Simulation summary

Calculations on Ga2Al5InN8 in Pm with PBEsol yield a ΔH_f of -1.04 eV/atom. Calculations on Ga7P4As3 in R3m with PBEsol yield a v_t (polycrystal) of 3.220 km s⁻¹ and an elastic-constant Debye temperature T_D of 384.3 K. Calculations on Ca2SnTe3 in Immm with r²SCAN yield a hole effective mass (harmonic mean over directions) of 0.303 m₀. With PBEsol, we obtain for h-WO3 in P6/mmm an average volume per atom of 15.0 Å³ per atom. As measured, WO3 (P6/mmm) has a volume of 14.99 Å³/atom (diffraction). Calculations on Rb3SbSe4 in I-43m with HSE06 yield a lattice constant a of 8.421 Å, a crystallographic density D_x of 3.859 g cm⁻³ and a nearest-neighbor distance averaged over all atoms of 2.847 Å. With PET-MAD-S 1.6 (machine-learned potential), we obtain for Ti2WAl3 in Cmmm a G_H of 66.68 GPa, a Young's modulus E in the Hill approximation of 170.4 GPa, a Poisson's ratio (Voigt–Reuss–Hill average) of 0.278, a longitudinal acoustic velocity (polycrystalline average) of 5.839 km s⁻¹, a v_t (polycrystal) of 3.238 km s⁻¹ and an elastic-constant Debye temperature T_D of 428.9 K. Calculations on CaMgTe2 in R-3m with r²SCAN yield a hole effective mass (harmonic mean over directions) of 0.368 m₀. Calculations on BaMgBiF in P4/nmm ((001)-plane biaxial strain: +2%) with r2SCAN+D3(BJ) (remark: without LO-TO splitting) yield an ω_max(Γ) of 267 1/cm. Calculations on Hf4AuC2P in P-6m2 with r²SCAN yield a crystallographic density D_x of 12.71 g cm⁻³, a nearest-neighbor distance averaged over all atoms of 2.428 Å, a lattice constant a of 3.361 Å, a lattice parameter c of 12.90 Å and a Hf-site bond length averaged over the 3 nearest neighbours of 2.317 Å. Calculations on HfTiBS in P-3m1 with r²SCAN yield a ΔH_f of -1.27 eV/atom. Calculations on CrFe2Ir9 in P-3m1 with r²SCAN (remark: doubtful: two programs disagree under PBEsol) yield a net spin moment of 0.70 μB/atom. Calculations on Sc3N2 in P-3m1 ((0001)-plane biaxial strain: +1%) with PET-OMat-S (machine-learned potential) yield an average volume per atom of 14.5 Å³ per atom. Calculations on RbNaCdTe2 in I-4m2 with WC yield a ΔH_f of -0.82 eV/atom. With r²SCAN, we obtain for TaW2N3 in P6_3mc a lattice constant a of 2.989 Å, a lattice parameter c of 18.82 Å, a crystallographic density D_x of 13.48 g cm⁻³ and a nearest-neighbor distance averaged over all atoms of 1.969 Å. With TM, we obtain for Hf2Zr3VN6 in P-62m a net spin moment of 0.08 μB/atom. Calculations on MgAl2Se4 in I-42m with LDA yield a ΔH_f of -0.96 eV/atom.